First-principles data

formula & space group & method & remark & result & lab value \\
\hline
CuGaSn & R-3m & PET-OMAD-S (machine-learned potential) & - & second-order elastic constant C44 18.68 GPa; ν_H 0.399; longitudinal sound speed in the polycrystalline material 3.528 km/s; transverse elastic wave velocity in the polycrystal 1.449 km/s; θ_D from elastic constants 183.5 K & - \\
RuNbO4 & I41md & DFT (PBEsol) & doubtful & second-order elastic constant C44 101.6 GPa; ν_H 0.322; longitudinal sound speed in the polycrystalline material 7.769 km/s; transverse elastic wave velocity in the polycrystal 3.984 km/s; θ_D from elastic constants 597.7 K & - \\
Zr5GaSn2 & I4/mcm & SevenNet-l3i5 (machine-learned potential) & - & second-order elastic constant C44 25.72 GPa; ν_H 0.347; longitudinal sound speed in the polycrystalline material 4.488 km/s; transverse elastic wave velocity in the polycrystal 2.171 km/s; θ_D from elastic constants 260.1 K & - \\
Fe5Ge & P-3m1 & SevenNet-0 (machine-learned potential) & - & second-order elastic constant C44 41.65 GPa; ν_H 0.358; longitudinal sound speed in the polycrystalline material 4.741 km/s; transverse elastic wave velocity in the polycrystal 2.231 km/s; θ_D from elastic constants 328.1 K & - \\
AgInTe2 & I-42d & DFT-LDA & - & second-order elastic constant C44 20.99 GPa; ν_H 0.369; longitudinal sound speed in the polycrystalline material 3.427 km/s; transverse elastic wave velocity in the polycrystal 1.559 km/s; θ_D from elastic constants 164.7 K & longitudinal speed of sound 3.159 km/s (diamond-like, ceramic, ultrasonic resonance interference), transverse speed of sound 1.5 km/s (at room temperature, by ultrasonic pulse-echo, on a polycrystal), Debye temperature 155.9 K (extrapolated to 0 K) \\
ZrCr3Mo3P4 & P-6m2 & SevenNet-l3i5 (machine-learned potential) & - & second-order elastic constant C44 86.68 GPa; maximum phonon frequency at Γ (simulation cell) 404.9 cm-1; excess enthalpy over a mechanical mixture of P-6m2 ZrCr6P4 and P-6m2 ZrMo6P4 31.43 meV per atom; ν_H 0.362; longitudinal sound speed in the polycrystalline material 6.437 km/s; transverse elastic wave velocity in the polycrystal 2.989 km/s & - \\
Nb4SnC2S & P-6m2 & PET-OMat-S (machine-learned potential) & - & second-order elastic constant C44 112.8 GPa; ν_H 0.241; longitudinal sound speed in the polycrystalline material 6.334 km/s; transverse elastic wave velocity in the polycrystal 3.701 km/s; θ_D from elastic constants 494.9 K & - \\
Y4HfC4N & I4/m & PET-OMat-S (machine-learned potential) & - & second-order elastic constant C44 85.75 GPa; maximum phonon frequency at Γ (simulation cell) 496.1 cm-1; excess enthalpy over a mechanical mixture of I4/m Y4HfN5 and I4/m Y4HfC5 4.712 meV per atom; ν_H 0.251; longitudinal sound speed in the polycrystalline material 6.219 km/s; transverse elastic wave velocity in the polycrystal 3.584 km/s & - \\
Fe6BGe2 & P-62m & DFT (PBEsol) & - & second-order elastic constant C44 124.8 GPa; ν_H 0.306; longitudinal sound speed in the polycrystalline material 6.204 km/s; transverse elastic wave velocity in the polycrystal 3.281 km/s; θ_D from elastic constants 491.2 K & - \\
CaBi2F8 & I4/mmm & SevenNet-0 (machine-learned potential) & - & second-order elastic constant C44 17.41 GPa; ν_H 0.338; longitudinal sound speed in the polycrystalline material 4.229 km/s; transverse elastic wave velocity in the polycrystal 2.090 km/s; θ_D from elastic constants 276.3 K & - \\
Li2HgBr4 & I-4 & hybrid DFT (HSE06) & - & second-order elastic constant C44 7.36 GPa; ν_H 0.297; longitudinal sound speed in the polycrystalline material 2.100 km/s; transverse elastic wave velocity in the polycrystal 1.129 km/s; θ_D from elastic constants 120.6 K & - \\
KTlTe2 & I4/mcm & DFT (PBEsol) & - & second-order elastic constant C44 5.48 GPa; ν_H 0.297; longitudinal sound speed in the polycrystalline material 2.215 km/s; transverse elastic wave velocity in the polycrystal 1.191 km/s; θ_D from elastic constants 122.7 K & - \\
Cr2SbTe6 & P-31m & MACE-MPA-0 (machine-learned potential) & not the ground state & second-order elastic constant C44 11.38 GPa; ν_H 0.354; longitudinal sound speed in the polycrystalline material 2.837 km/s; transverse elastic wave velocity in the polycrystal 1.350 km/s; θ_D from elastic constants 147.4 K & - \\
La5Zn4Al & P4/mmm & PET-OMat-S (machine-learned potential) & - & second-order elastic constant C44 33.82 GPa; ν_H 0.297; longitudinal sound speed in the polycrystalline material 3.454 km/s; transverse elastic wave velocity in the polycrystal 1.855 km/s; θ_D from elastic constants 206.2 K & - \\
ZrPdAg & I4mm & MACE-MPA-0 (machine-learned potential) & - & second-order elastic constant C44 64.39 GPa; ν_H 0.341 & - \\
Sc4TiN5 & I4/mmm & PET-OMAD-S (machine-learned potential) & - & second-order elastic constant C44 171.3 GPa; ν_H 0.179; longitudinal sound speed in the polycrystalline material 9.813 km/s; transverse elastic wave velocity in the polycrystal 6.137 km/s; θ_D from elastic constants 913.3 K & - \\
CaCoMnGe2 & I-4m2 & PET-OMat-S (machine-learned potential) & - & second-order elastic constant C44 49.59 GPa; ν_H 0.279; longitudinal sound speed in the polycrystalline material 5.007 km/s; transverse elastic wave velocity in the polycrystal 2.774 km/s; θ_D from elastic constants 357.4 K & - \\
Ru4CoAu4 & I4/mmm & MACE-MPA-0 (machine-learned potential) & - & second-order elastic constant C44 100.6 GPa; maximum phonon frequency at Γ (simulation cell) 210.3 cm-1; excess enthalpy over a mechanical mixture of I4/mmm Ru4Au5 and I4/mmm Ru4Co5 75.21 meV per atom; ν_H 0.336; longitudinal sound speed in the polycrystalline material 4.205 km/s; transverse elastic wave velocity in the polycrystal 2.091 km/s & - \\
Ba3SrPt3 & R-3 & PET-OMat-S (machine-learned potential) & - & second-order elastic constant C44 12.56 GPa; ν_H 0.311; longitudinal sound speed in the polycrystalline material 2.475 km/s; transverse elastic wave velocity in the polycrystal 1.295 km/s; θ_D from elastic constants 131.5 K & - \\
ordered In0.5Al1.5NP & P3m1 & PET-MAD-S 1.6 (machine-learned potential) & - & second-order elastic constant C44 47.93 GPa; ν_H 0.293; Vickers hardness predicted by an empirical model 7.647 GPa; longitudinal sound speed in the polycrystalline material 6.814 km/s; transverse elastic wave velocity in the polycrystal 3.689 km/s; θ_D from elastic constants 487.0 K & - \\
Ga2SbS4 & I4/m & MACE-MPA-0 (machine-learned potential) & - & second-order elastic constant C44 9.14 GPa; ν_H 0.127; longitudinal sound speed in the polycrystalline material 3.082 km/s; transverse elastic wave velocity in the polycrystal 2.015 km/s; θ_D from elastic constants 223.3 K & - \\
chalcopyrite ZnSiAs2 & - & DFT (r2SCAN) & - & second-order elastic constant C44 64.07 GPa; ν_H 0.239; longitudinal sound speed in the polycrystalline material 5.519 km/s; transverse elastic wave velocity in the polycrystal 3.231 km/s; θ_D from elastic constants 383.9 K & Debye temperature 347 K (calorimetric, specific heat) \\
MgTiAuAg & F-43m & DFT (PBEsol) & - & second-order elastic constant C44 76.62 GPa; ν_H 0.339; longitudinal sound speed in the polycrystalline material 4.338 km/s; transverse elastic wave velocity in the polycrystal 2.143 km/s; θ_D from elastic constants 279.5 K & - \\
BaMgO2 & P3121 & DFT (PBEsol) & - & second-order elastic constant C44 41.56 GPa; ν_H 0.297; longitudinal sound speed in the polycrystalline material 5.377 km/s; transverse elastic wave velocity in the polycrystal 2.889 km/s; θ_D from elastic constants 375.7 K & - \\
Sc4RhPd2Ga & R-3m & MACE-MPA-0 (machine-learned potential) & - & second-order elastic constant C44 35.05 GPa; ν_H 0.322; longitudinal sound speed in the polycrystalline material 4.770 km/s; transverse elastic wave velocity in the polycrystal 2.446 km/s; θ_D from elastic constants 310.9 K & - \\
WPd8 & I4/mmm & PET-OMAD-S (machine-learned potential) & - & second-order elastic constant C44 98.15 GPa; maximum phonon frequency at Γ (simulation cell) 220.9 cm-1; ν_H 0.341; longitudinal sound speed in the polycrystalline material 4.834 km/s; transverse elastic wave velocity in the polycrystal 2.377 km/s; θ_D from elastic constants 325.7 K & - \\
ScSbSe & P4/nmm & PET-OMat-S (machine-learned potential) & - & second-order elastic constant C44 19.45 GPa; ν_H 0.239; longitudinal sound speed in the polycrystalline material 4.162 km/s; transverse elastic wave velocity in the polycrystal 2.437 km/s; θ_D from elastic constants 277.6 K & - \\
ordered AuBr0.5I0.5 & P42cm & PET-OMat-S+D3(BJ) (machine-learned potential) & - & second-order elastic constant C44 8.58 GPa; ν_H 0.337 & - \\
Cs2AgAuF6 & I4/mmm & SevenNet-l3i5+D3(BJ) (machine-learned potential) & - & second-order elastic constant C44 8.00 GPa; ν_H 0.300; longitudinal sound speed in the polycrystalline material 2.344 km/s; transverse elastic wave velocity in the polycrystal 1.253 km/s; θ_D from elastic constants 154.1 K & - \\
ordered Zr0.5Ti1.5CS & P3m1 & PET-OMat-S (machine-learned potential) & - & second-order elastic constant C44 150.4 GPa; ν_H 0.211; longitudinal sound speed in the polycrystalline material 8.195 km/s; transverse elastic wave velocity in the polycrystal 4.960 km/s; θ_D from elastic constants 689.6 K & - \\
AlZrTaO6 & P42nm & MACE-MPA-0 (machine-learned potential) & - & second-order elastic constant C44 104.0 GPa; ν_H 0.282; longitudinal sound speed in the polycrystalline material 7.168 km/s; transverse elastic wave velocity in the polycrystal 3.949 km/s; θ_D from elastic constants 581.0 K & - \\
Ag3Cu2Al3 & R3m & EAM (force field) & - & second-order elastic constant C44 31.37 GPa; ν_H 0.353; longitudinal sound speed in the polycrystalline material 4.664 km/s; transverse elastic wave velocity in the polycrystal 2.220 km/s; θ_D from elastic constants 296.4 K & - \\